DFT results

When pyrite-type silicon diarsenide in Pa$\bar{3}$, #205 is calculated with OFR2, the formation energy per atom is 0.01 eV atom⁻¹. Measurements on SiAs2 (Pbam) find a formation enthalpy of -11.1 kJ/mol, or -0.03835 eV/atom (298 K, direct synthesis drop calorimetry).
When 1T-ZrS2 in P-3m1 is calculated with revTPSS (remark: it relaxed far from the starting structure; without LO-TO splitting), the ω$_{max}$(Γ) is 335 cm⁻¹. In experiments on it, the highest zone-centre phonon is 335 cm⁻¹ (Raman at room temperature).
When Nb$_3$Se$_5$Cl$_7$ in P2$_1$/m, #11 is calculated with HSEsol, the formation energy per atom is -1.16 eV atom⁻¹.
When PtHg$_2$ in P4/mmm, #123 is calculated with LDA, the formation energy per atom is -0.11 eV atom⁻¹. In the lab, it shows a formation enthalpy of -0.1534 eV/atom (quoted).